crystal	symmetry	case	expt.	functional	result
CdZnSe2	#156	(0001) biaxial strain, ε = -1.2%	unstrained CdZnSe2 (alloy, F-43m): band gap = 2.1 eV (experimental value quoted from Adachi's 2009 compilation)	HSE06	calculated band gap Eg 1.5 eV
MnRhCoSi	#216	-3% biaxial strain in (001), no Poisson relaxation	-	WC	N(E) within ~0.2 eV of EF 0.365 states/eV per atom; ⟨vF⟩ 4.628 10⁵ m/s; near-EF spin polarization 34.57 %; max. atomic spin moment ms 3.155 μ_B